* In₃As₂Sb (Imm2): DFT-PBEsol atomic volume 30.3 Å3/atom
* B₂NP (R3m), (0001) biaxial strain, ε = -2.4%: DFT (LDA) (remark: without LO-TO splitting) maximum zone-center phonon frequency (no LO-TO splitting) 1016 cm^-1
* NbTa₂Si₆ (C222), constrained to the Ta₂NbGe₆ lattice: DFT-PBEsol nearest-neighbor distance averaged over all atoms 2.643 Å, average nearest-neighbor distance at the 10-coordinate Si site 2.774 Å
* TlKTeCl₆ (P4₂/mmc), at p = 3 GPa: PET-OMat-S (machine-learned potential) atomic volume 26.6 Å3/atom
* LaRbF₄ (R3̄m), (0001) biaxial strain, ε = +0.8%: DFT (LDA) strain perpendicular to the (0001) plane -0.739 %
* Sc₂GaLaO₆ (R3): hybrid DFT (HSE06) calculated electronic band gap 6.12 eV
* yttrium monoaluminate (YAlO₃) (Imma): DFT-PBEsol m_h* (harmonic average over directions) 0.985 m_e, Voigt–Reuss–Hill shear modulus 104.2 GPa, E_VRH 266.4 GPa, VRH Poisson's ratio 0.278, speed of sound (longitudinal, polycrystalline) 7.925 km/s [lab value: YAlO3 (perovskite structure, Pnma): longitudinal speed of sound 8.12 km/s (polycrystal)]
* Ge₅C (P6̄2m), (0001) biaxial strain, ε = -1%: DFT-PBE strain perpendicular to the (0001) plane 0.168 %
* LiI (P63mc), -2.25% biaxial strain in the (0001) plane: GLLB-SC calculated smallest direct gap 7.304 eV [lab value: LiI (P63mc): optical gap 6.12 eV (film, exciton spectrum)]
* PrMn2ZnP3 (Cmcm): DFT-PBE formation energy per atom -0.56 eV atom⁻¹
* LiV6O15F (Amm2): PBE+U atomic volume 12.4 Å3/atom
* TiSnSe4, sheet, +4.8% biaxial strain in its plane: DFT-PBE nearest-neighbor distance averaged over all atoms 2.650 Å, vertical distance between the top and bottom atoms 3.001 Å, d_min(Sn–first shell) 2.755 Å, maximum distance from Sn to its first-shell neighbors 2.840 Å
* ordered Ta₀.₄Nb₀.₆N (R3̄m), at p = 20 GPa: optB88-vdW electronic density of states near the Fermi level (within about 0.2 eV) 0.430 states/eV per atom
* MoWTaP₃ (Cm), (100) biaxial strain, ε = -1%: PET-MAD-S 1.6 (machine-learned potential) atomic volume 14.7 Å3/atom
* cubic potassium zinc trifluoride, -2.25% strain along [001], no Poisson relaxation: DFT (r2SCAN) (remark: doubtful) m_h* (harmonic average over directions) 1.115 m_e
* rock-salt vanadium(IV) carbide: DFT-PBE bulk modulus K 304 GPa
* epsilon-tungsten hemicarbide, (0001) biaxial strain, ε = -2.25%: rSCAN electronic density of states near the Fermi level (within about 0.2 eV) 0.572 states/eV per atom, ΔE vs. the undeformed cell 20.07 meV atom⁻¹, average in-plane normal stress (+ tensile, − compressive) -11.00 GPa
* PtHfS₄ (P2/m): PBE+D3(BJ) atomic volume 19.8 Å3/atom
* Ca2H3PO6 (P-62m), +2.4% uniaxial strain along [0001]: DFT (LDA) (remark: doubtful) m_h* (harmonic average over directions) 1.292 m_e
* NbZrHf₂O₈ (Amm2), (010) biaxial strain, ε = -0.5%: DFT-PBEsol atomic volume 10.7 Å3/atom
* CsNiAs2Te7 (C2): BLYP electronic density of states near the Fermi level (within about 0.4 eV) 0.507 states/eV per atom
* cadmium diphosphide (CdP₂) (I4₁22): DFT (r2SCAN) crystallographic density D_x 4.304 g/cm3, nearest-neighbor distance averaged over all atoms 2.344 Å, lattice parameter a 7.750 Å, cell length c 4.481 Å, average nearest-neighbor distance at the 4-coordinate P site 2.417 Å [lab value: a = 7.683, c = 4.46 Å (X-ray diffraction); CdP2 (tetragonal): density 4.19 g/cm³]
* ZnNiK₂F₆ (P4/mmm): PBE+U max. atomic spin moment m_s 1.830 μ_B
* AlGa₆As₆Sb (Cm): HSE06@PBE calculated electronic band gap 1.00 eV